DFT results

- GeC (P6_3/mmc), at 0.5 GPa: rev-vdW-DF2 (remark: without LO-TO splitting) highest phonon wavenumber at q = 0 (without LO–TO splitting) 845 cm⁻¹
- ordered Si0.5Ge0.5 (P3m1), +2.4% uniaxial strain along [11-20]: PBEsol (remark: without LO-TO splitting) highest phonon wavenumber at q = 0 (without LO–TO splitting) 472 cm⁻¹ [expt.: Si0.5Ge0.5 (diamond-type random alloy, Fd-3m): highest zone-centre phonon 490 cm⁻¹ (film, 300 K, Raman scattering)]
- KCdSb (P4/nmm): r2SCAN (remark: without LO-TO splitting) highest phonon wavenumber at q = 0 (without LO–TO splitting) 145 cm⁻¹
- TiMoN2 (P-6m2), at 3 GPa: PBE (remark: without LO-TO splitting) highest phonon wavenumber at q = 0 (without LO–TO splitting) 588 cm⁻¹
- La2TiVO6 (P4/mmm): MACE-MPA-0 (machine-learned potential) (remark: without LO-TO splitting) highest phonon wavenumber at q = 0 (without LO–TO splitting) 672 cm⁻¹
- SnS2, ultrathin sheet: PBE (remark: without LO-TO splitting) highest phonon wavenumber at q = 0 (without LO–TO splitting) 343 cm⁻¹
- trigonal Te, -1% biaxial strain in the (0001) plane: PBE (remark: without LO-TO splitting) highest phonon wavenumber at q = 0 (without LO–TO splitting) 128 cm⁻¹ [expt.: unstrained Te (trigonal, P3121): highest zone-centre phonon 140 cm⁻¹ (300 K, Raman scattering)]
- Ca3PbF8 (Pm-3m): PBEsol+D3 (remark: without LO-TO splitting) highest phonon wavenumber at q = 0 (without LO–TO splitting) 399 cm⁻¹
- Pb2HgGa2O6 (R-3m): MACE-MPA-0 (machine-learned potential) (remark: without LO-TO splitting) highest phonon wavenumber at q = 0 (without LO–TO splitting) 676 cm⁻¹
- MgPbO2 (P4/nmm), -1.6% uniaxial strain along [001]: PBEsol (remark: without LO-TO splitting) highest phonon wavenumber at q = 0 (without LO–TO splitting) 641 cm⁻¹
- Si2CGe (I-42d), +2% biaxial strain in the (001) plane: PET-MAD-S 1.6+D3(BJ) (machine-learned potential) (remark: without LO-TO splitting) highest phonon wavenumber at q = 0 (without LO–TO splitting) 667 cm⁻¹
- PbSiC2 (P3m1), -1% biaxial strain in the (10-10) plane: PET-OMat-S (machine-learned potential) (remark: without LO-TO splitting) highest phonon wavenumber at q = 0 (without LO–TO splitting) 791 cm⁻¹
- ceria (CeO2): r2SCAN (remark: without LO-TO splitting) highest phonon wavenumber at q = 0 (without LO–TO splitting) 435 cm⁻¹ [expt.: highest zone-centre phonon 464 cm⁻¹ (cubic fluorite, ceramic, 300 K, Raman scattering)]
- ordered In0.5Ga0.5Sb (P3m1), +2% uniaxial strain along [11-20], other dimensions held: PET-OMat-S (machine-learned potential) (remark: without LO-TO splitting) highest phonon wavenumber at q = 0 (without LO–TO splitting) 186 cm⁻¹
- Mg2SbCl (P3m1): PBEsol (remark: without LO-TO splitting) highest phonon wavenumber at q = 0 (without LO–TO splitting) 318 cm⁻¹
- ordered AlP0.25As0.75 (Pmm2), +2% biaxial strain in the (001) plane: PBEsol (remark: without LO-TO splitting) highest phonon wavenumber at q = 0 (without LO–TO splitting) 403 cm⁻¹
- LiInTe2 (P3m1), +2.25% biaxial strain in the (0001) plane, other dimensions held: PBEsol (remark: without LO-TO splitting) highest phonon wavenumber at q = 0 (without LO–TO splitting) 341 cm⁻¹
- Sb2FeAlO6 (C2/m): MACE-MPA-0 (machine-learned potential) (remark: without LO-TO splitting) highest phonon wavenumber at q = 0 (without LO–TO splitting) 705 cm⁻¹
- Zn2SnHfO6 (R3): MACE-MPA-0 (machine-learned potential) (remark: without LO-TO splitting) highest phonon wavenumber at q = 0 (without LO–TO splitting) 703 cm⁻¹
- AgBeN (P2_1/c): PBEsol (remark: without LO-TO splitting) highest phonon wavenumber at q = 0 (without LO–TO splitting) 938 cm⁻¹
- Cs2SnCl3I3 (R3m): SevenNet-l3i5+D3(BJ) (machine-learned potential) (remark: without LO-TO splitting) highest phonon wavenumber at q = 0 (without LO–TO splitting) 269 cm⁻¹
- ordered In0.5Ga0.5P0.5Sb0.5 (R3m), -1.5% biaxial strain in the (0001) plane: MACE-MPA-0 (machine-learned potential) (remark: without LO-TO splitting) highest phonon wavenumber at q = 0 (without LO–TO splitting) 323 cm⁻¹
- HfO2 (P42/nmc), at 8 GPa: BLYP (remark: without LO-TO splitting) highest phonon wavenumber at q = 0 (without LO–TO splitting) 671 cm⁻¹ [expt.: HfO2 (P21/c) at ambient pressure: highest zone-centre phonon 773 cm⁻¹ (Raman scattering)]
- SnPtSe4, ultrathin sheet, -2% biaxial strain in its plane: PET-MAD-S 1.6 (machine-learned potential) (remark: without LO-TO splitting) highest phonon wavenumber at q = 0 (without LO–TO splitting) 226 cm⁻¹